1. In2NaBr3 [Immm]: DFT-r2SCAN static dielectric constant 26.4
2. GaAlN2 [Cm], +2.25% uniaxial strain along [100], other dimensions held: DFT-HSE06 computed band gap 4.07 eV
3. SnAuAg4 [C2]: MACE-MPA-0 (machine-learned potential) formation energy -0.04 eV/atom
4. PdNb2 [Fmmm], (100) in-plane biaxial strain of +1%, no out-of-plane cell relaxation: rev-vdW-DF2 density of states within about 0.2 eV of the Fermi level 0.739 states/eV per atom, mean Fermi velocity 4.968 10⁵ m/s, energy relative to the unstrained cell 4.370 meV/atom, mean in-plane stress, positive in tension 3.900 GPa
5. Cr3Si [Pm-3n], -3.6% biaxial strain in the (001) plane: PET-OMat-S (machine-learned potential) lowest optical phonon at the zone centre (negative if imaginary) 211.7 cm⁻¹
6. Ge7Sb [R3m]: DFT-r2SCAN (remark: doubtful) density of states within about 0.4 eV of the Fermi level 0.582 states/eV per atom
7. Ga5P4Sb [R3m]: GFN1-xTB (tight binding) (remark: without LO-TO splitting) highest zone-center phonon frequency 343 cm-1
8. TiAg5 [P-62m]: DFT-PBEsol (remark: without LO-TO splitting) highest zone-center phonon frequency 209 cm-1
9. B2AsP [P-4m2], superlattice with 3/3 periodicity: DFT-PBEsol volume 12.6 Å³/atom
10. Al5InAs3P3 [P3m1]: DFT-HSE06 volume 22.5 Å³/atom
11. GaInZn4O7 [P6_3/mmc], (0001)-plane biaxial strain: -2.4%: BEEF-vdW energy relative to the unstrained cell 12.10 meV/atom, mean in-plane stress, positive in tension -6.495 GPa
12. AlGa2BP4 [Amm2], [010] axis strained by -4.5%, remaining dimensions unchanged: DFT-r2SCAN mean distance to the nearest neighbour 2.145 Å, shortest distance from Ga to its first shell of neighbours 2.245 Å, longest distance from Ga to its first shell of neighbours 2.346 Å
13. PbCs2Cl3I [I4mm]: PET-MAD-S 1.6 (machine-learned potential) volume 42.2 Å³/atom
14. ordered SnS0.25Se0.75 [R-3m], -2.4% axial strain in the [1-100] direction: LC-ωPBE+SOC (remark: doubtful: the cells may be in different spin or electronic states, so their differences needn't come from the stated change) computed band gap 0.29 eV; vs experiment: unstrained SnS0.25Se0.75 (alloy, Pnma): band gap = 0.94 eV (300 K)
15. NaK2OBr [P4/mmm]: DFT-r2SCAN formation energy -1.58 eV/atom
16. Cd2I3Cl3 [C2]: DFT-PBEsol hole mass (harmonic mean over directions) 1.340 m_e, highest zone-centre vibration of the computed cell 259.4 cm⁻¹
17. Ga3InPSb3 [P3m1], -3% axial strain in the [1-100] direction: DFT-PBEsol density of states within about 0.2 eV of the Fermi level 0.096 states/eV per atom, energy relative to the unstrained cell 5.514 meV/atom, uniaxial stress, positive in tension -2.124 GPa
18. PtV [P4/mmm], (001)-plane biaxial strain: +2%: r2SCAN-L density of states within about 0.2 eV of the Fermi level 0.852 states/eV per atom, mean Fermi velocity 3.797 10⁵ m/s, energy relative to the unstrained cell 15.60 meV/atom, mean in-plane stress, positive in tension 8.161 GPa
19. Al2In3As3P2 [R3m]: DFT-PBEsol hole mass (harmonic mean over directions) 0.123 m_e, shear modulus (Hill average) 32.79 GPa, Young's modulus (Hill average) 84.39 GPa, elastic constant C11 115.6 GPa, elastic constant C12 43.62 GPa
20. YHOSe [P21/m], -4.5% biaxial strain in the (001) plane: DFT-r2SCAN energy relative to the unstrained cell 30.82 meV/atom, mean in-plane stress, positive in tension -6.689 GPa
21. ordered IrIn0.5Ga0.5 [P4/mmm]: MACE-MPA-0 (machine-learned potential) (remark: without LO-TO splitting) highest zone-center phonon frequency 204 cm-1
22. Ba4P2O [Cmce], +1% biaxial strain in the (001) plane: DFT-PBEsol energy relative to the unstrained cell 1.078 meV/atom, mean in-plane stress, positive in tension 0.561 GPa
23. Ag3ZnPt4La2 [C222]: SevenNet-l3i5 (machine-learned potential) lowest optical phonon at the zone centre (negative if imaginary) 26.43 cm⁻¹
24. CuSr2O4 [I4/mmm]: optB86b-vdW density of states within about 0.2 eV of the Fermi level 0.651 states/eV per atom